rock-salt MnO (space group Fm-3m)
functional: RPBE
remark: not the ground state
volume: 11.6 Å³ per atom
measured: volume = 10.99 Å³/atom (diffraction)

PdNi7 (space group P2/m), -1.5% biaxial strain in the (001) plane
functional: PBEsol
volume: 10.8 Å³ per atom

LiSbS2 (space group R-3m)
functional: PBE
volume: 20.9 Å³ per atom

AlBNSb (space group P3m1)
functional: rev-vdW-DF2
volume: 16.0 Å³ per atom

TlPb2 (space group P6/mmm)
functional: vdW-DF-cx
volume: 30.8 Å³ per atom

Pb2SSe (space group P4/nmm), -0.75% biaxial strain in the (001) plane
functional: PBEsol
volume: 26.7 Å³ per atom

Sc4GaN5 (space group Immm)
functional: r2SCAN
volume: 11.0 Å³ per atom

Na (space group C2/m)
functional: EAM (force field)
volume: 43.2 Å³ per atom
measured: Na (Im-3m): volume = 37.98 Å³/atom (78 K, diffraction)

Ti2HfCN2 (space group Imm2)
functional: PBEsol
volume: 10.3 Å³ per atom

GeBi3SbSe7 (space group P3m1)
functional: LDA
volume: 25.8 Å³ per atom

W (space group Fm-3m)
functional: SevenNet-0 (machine-learned potential)
volume: 16.5 Å³ per atom
measured: W (Im-3m): volume = 15.85 Å³/atom (298 K, diffraction)

delta′-Ti2N (space group I41/amd), +2% biaxial strain in the (100) plane
functional: GFN1-xTB (tight binding)
volume: 12.4 Å³ per atom
measured: unstrained Ti2N (I41/amd): volume = 12.58 Å³/atom (diffraction)